Computed values

1. KLaHf2O6 in No. 123: DFT (r2SCAN) average volume per atom 13.7 Å^3/atom
2. FeNi7 in Cmmm: EAM (force field) average volume per atom 11.0 Å^3/atom
3. Hf2ZrSSe5 in P3m1, +1.6% biaxial strain in the (0001) plane: MACE-MPA-0+D3(BJ) (machine-learned potential) average volume per atom 24.5 Å^3/atom
4. Mn3FeSi4 in No. 146, +1% uniaxial deformation along [0001]: DFT (PBE) average volume per atom 11.4 Å^3/atom
5. ordered LiTa0.5Nb0.5O3 in No. 148, under biaxial strain of +0.8% in the (0001) plane: SevenNet-l3i5 (machine-learned potential) average volume per atom 11.1 Å^3/atom
6. In2GeSiO7 in Cm: DFT (PBE) average volume per atom 13.0 Å^3/atom
7. FeNi2O4 in No. 227: PET-OMat-S (machine-learned potential) average volume per atom 10.5 Å^3/atom
8. Al3PAs2 in No. 156, under biaxial strain of +1.5% in the (0001) plane: WC average volume per atom 22.6 Å^3/atom
9. wurtzite magnesia in No. 186, under biaxial strain of +3% in the (11-20) plane: DFT (r2SCAN) average volume per atom 12.1 Å^3/atom [lab value: unstrained MgO (Fm-3m): volume = 9.35 Å³/atom (300 K, diffraction)]
10. PbHgS2 in No. 187: r²SCAN+rVV10 average volume per atom 32.1 Å^3/atom
11. CaFCl in No. 129, under biaxial strain of +0.75% in the (001) plane: MACE-MPA-0 (machine-learned potential) average volume per atom 17.5 Å^3/atom [lab value: unstrained CaFCl (P4/nmm): volume = 17.23 Å³/atom (diffraction)]
12. baddeleyite-type hafnium dioxide: PW91 average volume per atom 11.7 Å^3/atom [lab value: volume = 11.53 Å³/atom (diffraction)]
13. ordered In0.2Al0.8P0.4As0.6 in No. 160, +2% uniaxial deformation along [0001]: GFN1-xTB (tight binding) average volume per atom 22.6 Å^3/atom
14. TiTa in No. 156: DFT (PBEsol) average volume per atom 17.4 Å^3/atom
15. Pb2CdSeTe2 in No. 164: r²SCAN+SOC average volume per atom 30.6 Å^3/atom
16. CuZn2GaSe4 in No. 160, under biaxial strain of +1% in the (0001) plane: DFT (LDA) average volume per atom 22.1 Å^3/atom
17. MgPbN2 in No. 156, pressure: 12 GPa: SevenNet-0+D3(BJ) (machine-learned potential) average volume per atom 13.8 Å^3/atom
18. LiH (lithium hydride) in No. 225, under biaxial strain of -3.6% in the (111) plane: PBE+D2 average volume per atom 6.6 Å^3/atom [lab value: unstrained LiH (Fm-3m): volume = 8.16 Å³/atom (diffraction)]
19. Zn6S2Se3Te in No. 8, -2.4% uniaxial deformation along [010]: PET-OMat-S (machine-learned potential) average volume per atom 23.1 Å^3/atom
20. InSbSe4 in Cmmm: DFT (PBEsol) average volume per atom 27.5 Å^3/atom
21. SnSi4Ge5 in R3m, +2% biaxial strain in the (0001) plane: DFT (PBEsol) average volume per atom 23.3 Å^3/atom
22. AuNiSe2 in No. 38, pressure: 6 GPa: DFT (PBE) (remark: doubtful: it relaxed to a cell whose proportions differ from the given one's by over 8%) average volume per atom 19.9 Å^3/atom
23. GeSi2C3 in No. 8: DFT (PBEsol) average volume per atom 12.7 Å^3/atom
24. C3Si in No. 115: DFT (PBEsol) average volume per atom 7.9 Å^3/atom